Task: estimate the HSE06 hybrid DFT result for La3GaO (Pm-3m).
Answer: DOS near E_F (about ±0.4 eV) 0.507 states/eV per atom

Q: What does DFT-LDA give for Al5N2P2As (Imm2)?
A: The calculated electronic band gap is 1.06 eV.

Task: estimate the r2SCAN meta-GGA result for Sn2SrS3 (C2/m) (remark: doubtful: the cells may differ in a second way, such as a distortion that only some of them made, so their differences needn't come from the stated change).
Answer: mean clamped-ion dielectric constant 12.77

Task: estimate the BLYP result for MgHgTe2 (P-4m2) (+1% biaxial strain in the (001) plane).
Answer: lowest optical phonon frequency at Γ (imaginary shown as negative) 29.81 cm^-1

Q: What does HISS give for Nb2GaSb3 (P-4m2)?
A: The lowest optical phonon frequency at Γ (imaginary shown as negative) is 96.31 cm^-1.

Q: What does HLE17 give for NaRb2P (P63/mmc) (under biaxial strain of +1.5% in the (0001) plane)?
A: The calculated electronic band gap is 0.89 eV.

Q: What does HSE06+D3 give for Li2ZrCl6 (R-3)?
A: The average volume per atom is 23.2 A^3/atom.

Task: estimate the evGW0@PBEsol result for SrLi2Se2 (P-3m1).
Answer: calculated lowest direct band-gap energy E_dir 4.675 eV

Task: estimate the HSE06 hybrid DFT result for Zn6Te5Se (Cm).
Answer: formation energy per atom -0.65 eV per atom

Q: What does r2SCAN+SOC give for VO2 (Pnnm) (on the lattice of MnO2)?
A: The net magnetic moment μ is 0.33 μB per atom.

Task: estimate the r2SCAN-L result for BaNbCuAs2 (I-4m2) (remark: doubtful: it includes the strain energy of another functional's geometry).
Answer: formation energy per atom -0.69 eV per atom

Q: What does DFT (PBEsol) give for eta-AuSn4 (Ccce) (+3% uniaxial strain along [100], other dimensions held)?
A: The DOS near E_F (about ±0.2 eV) is 0.479 states/eV per atom and the tension-positive uniaxial stress is 2.614 GPa.

Q: What does OFR2 give for Al4P3As (P-4m2) (+1.6% strain applied along the [100] axis)?
A: The strain-induced change in total energy is 1.867 meV atom⁻¹ and the tension-positive uniaxial stress is 1.966 GPa.

Q: What does DFT (PBEsol) give for Au2BaP4 (Fddd) (under biaxial strain of +1% in the (010) plane)?
A: The strain-induced change in total energy is 0.715 meV atom⁻¹ and the mean in-plane stress σ_∥ (positive = tensile) is 0.521 GPa.

Q: What does DFT-LDA give for IrCoSc8 (P-1) (remark: doubtful: it includes the strain energy of another functional's geometry)?
A: The formation energy per atom is -0.28 eV per atom.

Q: What does DD-RSH-CAM+SOC give for CaBiS2Cl (C2/m)?
A: The calculated lowest direct band-gap energy E_dir is 2.967 eV.

Q: What does DD-RSH-CAM give for Cs6Te2SeS (P3)?
A: The calculated electronic band gap is 3.79 eV.

Task: estimate the optB88-vdW result for SnSi5 (C2/m).
Answer: average electron effective mass 0.28 m_0

Q: What does HSE06 hybrid DFT give for dimanganese boride (I4/mcm) (pressure: 8 GPa) (remark: without LO-TO splitting)?
A: The highest-frequency Γ mode without LO–TO splitting is 658 cm^-1.

Q: What does PET-OMAD-S (machine-learned potential) give for L12 Cu3Pt (pressure: 3 GPa)?
A: The lowest optical phonon frequency at Γ (imaginary shown as negative) is 137.6 cm^-1.

Q: What does optB88-vdW give for NaCl-type gallium telluride?
A: The average volume per atom is 26.1 A^3/atom.
In experiments on GaTe (C2/m), the volume is 29.94 Å³/atom (diffraction).

Q: What does HSE06 hybrid DFT give for AlB2-type chromium diboride (+1.5% shear deformation between [1-100] and [11-20])?
A: The calculated electronic band gap is 0.00 eV.
Experimentally, unstrained CrB2 (P6/mmm) has a band gap of 0 eV (a metal, no gap).

Task: estimate the HSE06 hybrid DFT result for SnZnSe2 (Cm) (remark: without LO-TO splitting).
Answer: highest-frequency Γ mode without LO–TO splitting 230 cm^-1

Task: estimate the r2SCAN meta-GGA result for Na3Fr2ICl4 (Cm).
Answer: VRH shear modulus G 6.28 GPa, isotropic Young's modulus in the Voigt–Reuss–Hill (VRH) scheme 16.55 GPa, enthalpy of mixing ΔH_mix from the C2/m end members Fr2Na3I5 and Fr2Na3Cl5 16.70 meV atom⁻¹, ν_VRH 0.318, polycrystalline P-wave velocity 2.489 km/s and S-wave velocity of the polycrystalline material 1.287 km/s